1. (110)-oriented HfZr2N3 surface in I4/mmm, 4.6-Å-thick slab: LDA (remark: doubtful: it includes the strain energy of another functional's geometry) surface formation energy 1.99 J/m2
2. chromium(II) fluoride in P21/c, (100) biaxial strain, ε∥ = -1.2%: PBEsol maximum atom-resolved spin moment 3.016 μB [expt.: unstrained CrF2 (monoclinic distorted rutile, P21/c): ordered moment = 3.6 μB (for Cr, neutron powder diffraction)]
3. (11-20)-oriented NaCoOTe surface in R3m, 4.9-Å-thick slab: PBEsol (remark: doubtful: the cells may differ in a second way, such as a distortion that only some of them made, so their differences needn't come from the stated change) surface formation energy 0.28 J/m2
4. ordered W0.5Mo0.5S2 in Cm, 2D sheet, 2 layers thick: r²SCAN+rVV10 (remark: doubtful) electron affinity (EA) 4.21 eV
5. Sn4S7Se in Cm: PBE+D3 calculated VBM–CBM gap 1.01 eV
6. 3R-molybdenum diselenide, 2D sheet, 4 layers thick: LDA cleaving energy 0.32 J/m2
7. Ga6TeSe3S2 in Cm, 2D sheet, 2 layers thick: PBE+D3(BJ) cleaving energy 0.31 J/m2
8. Sc2InGaO6 in R3, Al substituting for Ga, 1 in 4: PBEsol unit-cell edge length a 5.276 Å, unit-cell edge length c 14.11 Å, mean distance between the dopant and its 6 nearest neighbours 1.959 Å, relative change in volume per atom -0.774 %
9. (010)-oriented GeSi2N4 surface in P21/m, 7.5-Å-thick slab: LDA ionization potential (IP) 6.00 eV
10. indium monoselenide in R3m: PBE+D3(BJ) cell volume per atom 29.0 Å3/atom
11. (010)-oriented PtCuSn2 surface in Pnnm, 3.5-Å-thick slab: LDA density of states N(E) averaged over approximately EF ± 0.2 eV 0.404 states/eV per atom
12. SnSe in I4/mmm, Al substituting for Sn, under +0.75% of biaxial strain in the (001) plane, 25% Al: rev-vdW-DF2 mean distance between the dopant and its 6 nearest neighbours 2.823 Å, relative change in volume per atom -4.767 %
13. TiW2 in Cmmm, neutral W-on-Ti antisite defect, W-rich environment, 36 atoms per supercell: r²SCAN (remark: doubtful: it includes the strain energy of another functional's geometry) defect formation energy -0.31 eV
14. Cs2Na2PBr in P4mm: PET-OMat-S (machine-learned potential) Voigt–Reuss–Hill shear modulus 6.28 GPa, modulus of elasticity (Hill average) 15.95 GPa, c11 27.85 GPa, c12 2.39 GPa, c13 8.48 GPa, c33 13.15 GPa
15. (001)-oriented tetragonal germania surface, 4.4-Å-thick slab: PBEsol (remark: doubtful: it includes the strain energy of another functional's geometry) surface formation energy 2.57 J/m2
16. (11-20)-oriented ordered In0.4Al0.6Sb surface in R3m, 9.0-Å-thick slab: HSE06+D3(BJ)-ATM electron affinity (EA) 3.78 eV